DFT results

Q: What does HSE06+BSE give for rhombohedral CaMgO2 [R-3m] ((0001)-plane biaxial strain: -2.4%)?
A: The index of refraction at 589 nm (excitons included) is 1.955.

Q: What does MACE-MPA-0 (machine-learned potential) give for hexagonal B6HfSc2 [P6/mmm]?
A: The lowest optical-branch frequency at the BZ center (negative for an imaginary mode) is 188.7 cm^-1.

Q: What does r²SCAN give for hexagonal CTeZr2 [P63/mmc] (at the lattice parameters of Zr2BTe)?
A: The mean density of states in a window of roughly ±0.2 eV centred on EF is 0.261 states/eV per atom.

As measured, FeSi2 (P4/mmm) has a volume of 12.47 Å³/atom (diffraction).
Task: estimate the r²SCAN result for tetragonal FeSi2.
Answer: V/N 12.2 Å3/atom

Task: estimate the r2SCAN+D3(BJ) result for CaMgS2O8 [R-3].
Answer: theoretical direct band gap 6.974 eV

Q: What does HSE give for orthorhombic RuW [Pmma]?
A: The ΔHf is 0.10 eV/atom.

Q: What does r2SCAN+D4 give for trigonal LiSTl [P3m1] (shear strain of +2.25% between the [0001] and [1-100] directions)?
A: The static k value is 13.6.

Q: What does HSE06+D3 give for orthorhombic CSe2 [Cmce] (under 1.5 GPa) (remark: doubtful: two programs disagree under rVV10)?
A: The a is 6.358 angstrom, the lattice constant b is 5.584 angstrom and the lattice constant c is 9.007 angstrom.